Computed values

crystal; space group; case; theory; B_0 [GPa]; experiment
intermetallic AgAl; P6₃/mmc; -; PET-OMat-S (machine-learned potential); 86; -
rock-salt barium monoselenide; -; -; PBE; 36; bulk modulus = 43.4 GPa
matlockite-type BaFI; P4/nmm; -; PBEsol; 34; bulk modulus = 47 GPa
intermetallic AuPd₂In; P-3m1; -; PBEsol; 145; -
tantalum aluminum carbide Ta₃AlC; Pm-3m; -; PBEsol; 220; -
CuAu-type IrNb; -; -; PET-OMAD-S (machine-learned potential); 253; bulk modulus = 301 GPa (CuAu type)
ordered AlAs₀.₅Sb₀.₅; P-4m2; -; PBE+D3(BJ); 62; -
delafossite CuInO₂; R-3m; -; PET-OMAD-S (machine-learned potential); 132; -
intermetallic Li₂IrGa; F-43m; -; PBEsol; 106; -
niobium hafnium carbide Nb₂Hf₂C₃; I4/mmm; -; r²SCAN; 234; -
CuAu-ordered In₀.₅Ga₀.₅Sb; P-4m2; -; PBEsol; 47; -
B1 silver monochloride; -; at 6 GPa; PBEsol; 87; AgCl (Fm-3m) at ambient pressure: bulk modulus = 44.1 GPa
intermetallic NiCuAl₂; P4/mmm; -; r²SCAN; 156; -
NaSbSe₂; R-3m; -; PBEsol; 39; -
chalcopyrite-type zinc tin antimonide; -; -; PBEsol; 47; bulk modulus = 52.6 GPa (polycrystal, from pulse-echo speeds of sound extrapolated to zero porosity)
antifluorite diberyllium boride; -; -; PET-OMAD-S (machine-learned potential); 138; bulk modulus = 124 GPa (298 K, adiabatic)